First-principles data

With PBEsol, we obtain for Pd3AuBi2Sb6 (R-3) a volume of 23.7 Å³ per atom.
With r2SCAN, we obtain for As1 S1 Sc3 Se1 (Imm2, no. 44) a volume of 19.5 Å³ per atom.
With HSE06, we obtain for Pt1 Ru3 Zn1 (C2/c, no. 15) a volume of 13.7 Å³ per atom.
Calculations on Ba2 Bi1 O1 P1 Zn2 (P1, no. 1) with r2SCAN yield a volume of 24.5 Å³ per atom.
With PBEsol, we obtain for Ba2Cu2HfS5 (C2/m) a volume of 21.2 Å³ per atom.
Calculations on Ni1 Sn3 Sr1 (I4mm, no. 107) with PBEsol yield a volume of 24.0 Å³ per atom. When it is measured, the volume is 24.44 Å³/atom (diffraction).
With r2SCAN+D3(BJ), we obtain for Si1 Te2 (P21/c, no. 14) a volume of 33.7 Å³ per atom.
With r2SCAN+SOC, we obtain for Ag2 Ba2 Cu2 S3 Se1 (Cm, no. 8) a volume of 22.6 Å³ per atom.
With PBEsol, we obtain for Bi1 Li3 (Cmcm, no. 63) a volume of 20.5 Å³ per atom.
With PET-OMat-S (machine-learned potential), we obtain for C2 Cu2 Lu1 Y1 (Fmmm, no. 69) a volume of 15.5 Å³ per atom.
Calculations on Si2 Ta2 V1 (P4/mbm, no. 127) with PBEsol yield a volume of 14.7 Å³ per atom.
With HSE06, we obtain for Ag7 Cu2 (P-31m, no. 162) a volume of 16.6 Å³ per atom.
With PBEsol, we obtain for Co3 Fe1 Pd3 (Imm2, no. 44) a volume of 12.5 Å³ per atom.
With PBEsol, we obtain for Ge2 Hf1 O8 Ti1 (Imm2, no. 44) a volume of 10.5 Å³ per atom.
With PET-MAD-S 1.6 (machine-learned potential), we obtain for Cr1 In2 O6 (I-42m, no. 121) a volume of 12.2 Å³ per atom.
With PBEsol, we obtain for Ba1 Ge1 Ir1 (P4/nmm, no. 129) a volume of 27.4 Å³ per atom.
With PBEsol, we obtain for Co1 Ge4 Ir2 (C2/m, no. 12) a volume of 16.1 Å³ per atom.
Calculations on P2 Zn1 (Pna21, no. 33) with PBEsol yield a volume of 19.4 Å³ per atom. When P2 Zn1 (P43212) is measured, the volume is 19.82 Å³/atom (diffraction).
Calculations on hexagonal SrNiO3 (P63/mmc, no. 194) with PBEsol yield a volume of 11.7 Å³ per atom.
Calculations on Pb1 S1 Sr1 Te1 (R3m, no. 160) with r2SCAN yield a volume of 31.7 Å³ per atom.
Calculations on Cl2 F2 Fr2 Hg1 (I4/mmm, no. 139) with HSE06 yield a volume of 29.8 Å³ per atom.
Calculations on B6 V2 W1 (P6/mmm, no. 191) with PBEsol yield a volume of 8.1 Å³ per atom.
With PBEsol, we obtain for Zr6AlAs2 (P-62m) a volume of 19.8 Å³ per atom.
With r2SCAN+D3(BJ)-ATM, we obtain for YScGe2 (Pmc21) a volume of 20.7 Å³ per atom.
Calculations on Ag2 Au2 Mg3 (R-3m, no. 166) with PBEsol yield a volume of 17.4 Å³ per atom.
Calculations on La2 Pd2 Sn1 Zn1 (Pmc21, no. 26) with HSEsol yield a volume of 22.3 Å³ per atom.
With LDA, we obtain for Cd1 Pb1 S2 Se2 Sn2 (C2/m, no. 12) a volume of 24.3 Å³ per atom.
Calculations on Cu1 Pd12 Pt1 V2 (I4/mmm, no. 139) with HSE06 yield a volume of 14.4 Å³ per atom.
With PET-MAD-S 1.6+D3(BJ) (machine-learned potential), we obtain for S5 Te1 Zr3 (P31m, no. 157) a volume of 24.4 Å³ per atom.
Calculations on α-BaCu2Se2 with PBEsol yield a volume of 20.7 Å³ per atom. Experimentally, BaCu2Se2 (Pnma) has a volume of 21.78 Å³/atom (diffraction).
Calculations on ordered Sn1.5Si1.5N4 (Pm, no. 6) with MS2 yield a volume of 13.1 Å³ per atom.
With rev-vdW-DF2, we obtain for Cd1 Cl2 S1 Sn1 (Cmcm, no. 63) a volume of 24.7 Å³ per atom.